Calculated properties

Q: What does r2SCAN+D3(BJ)-ATM give for AlRhF$_{6}$ (R$\bar{3}$, rhombohedral)?
A: The average volume per atom is 11.0 Å3/atom.

Q: What does MACE-MPA-0 (machine-learned potential) give for NbPt3 (Pm-3m)?
A: The average volume per atom is 16.0 Å3/atom.
In the lab, NbPt3 (P21/m) shows a volume of 15.35 Å³/atom (diffraction).

Task: estimate the DFT (LDA) result for RbScTe$_{2}$ (R$\bar{3}$m, rhombohedral).
Answer: average volume per atom 31.4 Å3/atom

Q: What does DFT-PBEsol give for Au2AgAl (P4/mmm)?
A: The average volume per atom is 16.3 Å3/atom.

Q: What does DFT-HSE06 give for In$_{3}$GaN$_{4}$ (R$\bar{3}$m, rhombohedral)?
A: The average volume per atom is 11.7 Å3/atom.

Task: estimate the DFT (LDA) result for MgZrRhZn (F-43m).
Answer: average volume per atom 16.1 Å3/atom

Task: estimate the SCAN+rVV10 result for Si$_{5}$C$_{3}$ (I$\bar{4}$2m, tetragonal).
Answer: average volume per atom 12.4 Å3/atom

Q: What does HSE06+D3 give for PdS2Cl6 (P-1) (at 3 GPa)?
A: The average volume per atom is 22.5 Å3/atom.

Task: estimate the DFT-r2SCAN result for Al$_{6}$P$_{2}$AsSb$_{3}$ (P3m1, trigonal) ((11$\bar{2}$0) biaxial strain, ε = -1.5%).
Answer: average volume per atom 24.7 Å3/atom

Task: estimate the mBEEF result for LaScGa2 (P4/mmm) (+1% uniaxial strain along [001]).
Answer: average volume per atom 22.5 Å3/atom

Q: What does DFT-HSE06 give for Cu3S2 (R32)?
A: The average volume per atom is 15.6 Å3/atom.

Q: What does GFN1-xTB (tight binding) give for SnGe$_{3}$ (P$\bar{4}$m2, tetragonal) ((001) biaxial strain, ε = +1%)?
A: The average volume per atom is 26.3 Å3/atom.

Task: estimate the DFT-r2SCAN result for NaCaLaBr$_{6}$ (P3, trigonal).
Answer: average volume per atom 28.3 Å3/atom

Task: estimate the DFT-HSE06 result for SrBi$_{2}$O$_{6}$ (P$\bar{3}$1m, trigonal) ((10$\bar{1}$0) biaxial strain, ε = +3%).
Answer: average volume per atom 16.5 Å3/atom
Experimentally, unstrained SrBi2O6 (P-31m) has a volume of 15.77 Å³/atom (diffraction).

Q: What does DFT-r2SCAN give for AgCu$_{3}$ (Pmmm, orthorhombic)?
A: The average volume per atom is 13.0 Å3/atom.

Q: What does AM05 give for delafossite copper(I) aluminate (R$\bar{3}$m, rhombohedral) (ε_[0001] = +2%, uniaxial)?
A: The average volume per atom is 10.1 Å3/atom.
In experiments on unstrained CuAlO2 (R-3m), the volume is 10.04 Å³/atom (diffraction).